cubic Si4GeC3 [P-43m], Si_Ge×, relative to the pure elements, supercell of 32 atoms by GGA-PBE → E_form -0.41 eV
anatase-type zirconia(001) surface, t_film = 10.7 Å by GGA-PBEsol → average nearest-neighbor distance 2.066 Å, vertical distance between the film's topmost and bottommost nuclei 8.988 Å, minimum atomic pair distance r_min 2.060 Å
orthorhombic Ga3AlAs2N2 [Fmm2] by GGA-PBEsol → near-Fermi-level density of states (DOS, window half-width ≈ 0.4 eV) 0.128 states/eV per atom, ΔH_mix relative to Ga2AsN (P-4m2) and Al2AsN (P-4m2) -1.766 meV atom⁻¹
Ge2SSe, Al_Ge (next to 2 S and 1 Se) in a sheet, 12.5% Al doping by LAK (remark: doubtful) → E_vac − E_F 3.08 eV
cubic In4ZnMgS8 [F-43m] by PBEsol+D3(BJ) → formation energy per atom -0.87 eV per atom
Ag3Al4 [I4/mmm], Cd substituting for Al (next to 4 Ag and 8 Al), 1 in 20 by r²SCAN → substitution energy E_sub 0.40 eV
LiCuS [P42/mmc] by PET-OMat-S (machine-learned potential) → elastic stiffness constant C44 38.35 GPa
rhombohedral arsenic triiodide [R-3] by r²SCAN+D3(BJ) → polycrystalline shear modulus in the Voigt-Reuss-Hill approximation 8.62 GPa, Hill-averaged Young's modulus 18.68 GPa, elastic stiffness constant C11 26.21 GPa, elastic stiffness constant C12 2.85 GPa, elastic stiffness constant C13 0.15 GPa, elastic stiffness constant C33 13.15 GPa
SrCu4As2 [R-3m], (10-10) surface, 6.1 Å film by PET-OMat-S (machine-learned potential) → specific surface energy 0.84 J m⁻²
hexagonal MoHfN2(11-20) surface [P-6m2], t_film = 4.4 Å by GGA-PBEsol → E_vac − E_F 3.94 eV
GaBi2SbTe6, sheet by PBE0@PBE → electron affinity χ 4.45 eV
zinc-blende aluminum antimonide(110) surface, t_film = 10.9 Å by GGA-PBEsol → IP 4.86 eV; vs expt.: ionisation energy = 5.15 eV (single crystal, (110) face, photoelectric threshold)
MoSeTe [Cm], sheet, 2 layers by r²SCAN+rVV10 (remark: doubtful) → IP 5.04 eV
monoclinic CdMgI4 [C2/m] by PBE+D3(BJ) → m_e* 0.49 mₑ
trigonal Cd8Se3STe4 [P3m1] by GGA-PBEsol → bulk modulus 50 GPa
trigonal Mo3TiCN3 [P3m1], W_Mo (site 1 of 3), 16.7% W doping by revTPSS → near-Fermi-level density of states (DOS, window half-width ≈ 0.4 eV) 0.483 states/eV per atom
zinc-blende indium antimonide by RPBE → V/N 38.2 A^3/atom; vs expt.: volume = 33.85 Å³/atom (diffraction)
orthorhombic WHfO5 [Pmma] by GGA-PBE → calculated widest band gap in the vicinity of the Fermi level 0.257 eV, calculated energy of the lowest unoccupied state relative to the highest occupied state 0.257 eV
trigonal ZnCdSrAs2 [P3m1] by GGA-PBEsol → polycrystalline shear modulus in the Voigt-Reuss-Hill approximation 25.54 GPa, Hill-averaged Young's modulus 66.59 GPa, elastic stiffness constant C11 106.0 GPa, elastic stiffness constant C12 36.68 GPa, elastic stiffness constant C13 33.55 GPa, elastic stiffness constant C33 90.71 GPa
tetragonal Al2CuCo [P4/mmm] by MS2 → near-Fermi-level density of states (DOS, window half-width ≈ 0.4 eV) 0.274 states/eV per atom, spin polarization near the Fermi level -7.34 %, largest local magnetic moment (spin contribution) 0.902 Bohr magnetons
hexagonal MoTaS2Se2 [P-6m2] by optB88-vdW (remark: doubtful) → near-Fermi-level density of states (DOS, window half-width ≈ 0.4 eV) 0.398 states/eV per atom
monoclinic B3AlP2As2(010) surface [Cm], t_film = 5.1 Å by HSE06+D3(BJ) (remark: doubtful: the step to a band edge, which was taken from another method's bands, may not hold here) → calculated band gap 0.00 eV
W3S4Se2 [Cm], sheet, 1 layer by PBE+D3(BJ) (remark: doubtful) → electron affinity χ 3.34 eV
graphite (carbon) [P6_3/mmc], 2D slab, 3 monolayers by PW91 (remark: doubtful) → E_vac − E_F 4.33 eV; vs expt.: C (graphene, P63/mmc): work function = 4.6 eV (monolayer)